Computed values

compound  space group  system  functional  cell volume per atom [Å³ per atom]  expt.
InGaAl₂N₄  #111  -1.6% uniaxial strain along [001]  PBEsol  11.8  -
BaCaNb₂O₆  #123  -  SevenNet-0 (machine-learned potential)  13.8  -
ZnCdNi4O8  F-43m  -  PET-OMat-S (machine-learned potential)  11.0  -
cadmoselite (cadmium(II) selenide)  -  +2% uniaxial strain along [0001]  SCAN  29.0  unstrained CdSe (P63mc): volume = 28.05 Å³/atom (diffraction)
AgMgAuSn  #216  -  PBEsol  18.9  -
InScAl₂O₆  #8  -  r2SCAN  10.8  -
Ta₅NbN₆  #146  at 6 GPa  PBE  12.9  -
BaZrO3  P63/mmc  -  rigid-ion Morse (force field)  15.6  BaZrO3 (Pm-3m): volume = 14.73 Å³/atom (diffraction)
LiTaO₃ (lithium metatantalate)  #62  -  PBEsol  10.2  LiTaO3 (R3c): volume = 10.56 Å³/atom (diffraction)
SnSi₅C₆  #5  +1.6% biaxial strain in the (100) plane  GFN1-xTB (tight binding)  11.8  -
B1 cadmium monoxide  -  -  PBE  13.7  volume = 12.94 Å³/atom (diffraction)
VMoZn6  P4/mmm  -  PBEsol  13.5  -
ZrTa₂N₃  #139  -  PBE  11.2  -
InGa₇Se₈  #156  -  PET-OMAD-S+D3(BJ) (machine-learned potential)  23.4  -
shcherbinaite (vanadia)  -  -  PBEsol  12.5  volume = 12.91 Å³/atom (diffraction)
MoWSe₆  #99  -  PBE  37.6  -
α-zirconium nitride bromide  -  +1.6% biaxial strain in the (001) plane  r²SCAN+D3(BJ)  21.9  unstrained ZrNBr (Pmmn): volume = 21.37 Å³/atom (diffraction)
K₅CuSb₂  #166  +1.2% biaxial strain in the (0001) plane  PET-OMat-S (machine-learned potential)  37.6  -
Al₂SeS  #186  -  LDA  22.4  -
MgZnO2  P3m1  -  MACE-MPA-0 (machine-learned potential)  12.3  -
h-BN  P63/mmc  +1.6% uniaxial strain along [11-20]  GFN1-xTB (tight binding)  9.3  unstrained BN (P63/mmc): volume = 9.04 Å³/atom (diffraction)
SnSi5  P3m1  -1% biaxial strain in the (0001) plane  PET-MAD-S 1.6 (machine-learned potential)  22.0  -
SnZnO2  R-3m  -  LDA  12.2  -
rutile TiO2  P42/mnm  at 6 GPa  PBEsol  10.1  TiO2 (P42/mnm) at ambient pressure: volume = 10.40 Å³/atom (diffraction)